r2SCAN meta-GGA gives FeB-type LaSi (Pnma) a cell volume per atom of 25.9 Å3/atom. Experiment gives LaSi (Pnma) a volume of 25.16 Å³/atom (diffraction).